First-principles data

When CoPtPd2Si4 (Pm, no. 6) (+1% [010] uniaxial strain) is calculated with DFT-PBEsol, the lattice constant a is 5.422 Å, the lattice constant b is 3.453 Å, the lattice constant c is 5.911 Å, the density is 8.691 g/cm³, the mean distance to the nearest neighbour is 2.353 Å and the shortest distance from Si to its first shell of neighbours is 2.304 Å.
We ran DFT-HSE06 on baddeleyite-type titanium(IV) oxide (+1% (100) biaxial strain) and found that its calculated smallest direct gap is 3.826 eV. As measured, unstrained TiO2 (anatase, I41/amd) has a smallest direct gap of 3.98 eV (experiment quoted from earlier work).
We ran rSCAN on Si3TiO8 (P-43m, no. 215) (remark: doubtful: it includes the strain energy of another functional's geometry) and found that its formation energy is -2.13 eV/atom.
When MgZn3O4 (P-4m2, no. 115) is calculated with DFT-PBEsol (remark: without LO-TO splitting), the highest zone-center phonon is 593 cm-1.
We ran DFT-r2SCAN on HfNbNi2 (P4/mmm) and found that its density of states at the Fermi level is 1.008 states/eV per atom.
We ran EAM (force field) on Fe2CoNi2 (I4mm, no. 107) (remark: doubtful: it relaxed to a cell whose proportions differ from the given one's by over 8%; without LO-TO splitting) and found that its highest zone-center phonon is 276 cm-1.
We ran DFT-PBEsol on ZnSiO3 (Ibam) (-2% biaxial strain in the (100) plane) and found that its longest distance from Si to its first shell of neighbours is 1.630 Å and its strain normal to the (100) plane is -0.430 %.
We ran DFT-PBE on BiLuO3 (P3m1, no. 156) and found that its bulk modulus is 133 GPa.
We ran DFT-PBEsol on Mn2FePd (P4/mmm, no. 123) and found that its volume is 12.5 Å³/atom.
When TaNb2AsO10 (Pm) is calculated with vdW-DF-C09, the volume is 13.5 Å³/atom.
We ran DFT-PBE on AuCuNiSn (Pmn21) and found that its volume is 15.6 Å³/atom.
When GaAlBN3 (P3m1, no. 156) (3 GPa) is calculated with DFT-r2SCAN, the hole mass (harmonic mean over directions) is 0.572 m_e.
We ran DFT-PBEsol on YSc4InN6 (Cm, no. 8) and found that its calculated smallest direct gap is 0.455 eV.
When Ge3Sn (P3m1) is calculated with DFT-PBE, the density is 5.199 g/cm³, the mean distance to the nearest neighbour is 2.551 Å, the lattice constant a is 4.220 Å, the lattice constant c is 6.972 Å and the mean distance from the Sn site to its 4 nearest neighbours is 2.643 Å.
When Sc3TiN4 (Pm-3m, no. 221) (+1.5% (110) biaxial strain) is calculated with DFT-PBE, the density of states within about 0.2 eV of the Fermi level is 0.175 states/eV per atom, the energy relative to the unstrained cell is 7.122 meV/atom and the mean in-plane stress, positive in tension is 7.024 GPa.
We ran DFT-PBE on a sheet of BN and found that its electron affinity is 1.15 eV.